Computed values

Formula; Space group; Case; Theory; Volume per atom [Å^3/atom]; experiment
γ-Cu3Sn; Fm-3m; -; r2SCAN meta-GGA; 14.1; Cu3Sn (Cmcm): volume 14.29 Å³/atom (293 K, diffraction)
AlB2-type TaB2; P6/mmm; -1% (11-20) biaxial strain; DFT (PBEsol); 8.9; unstrained TaB2 (P6/mmm): volume 8.81 Å³/atom (diffraction)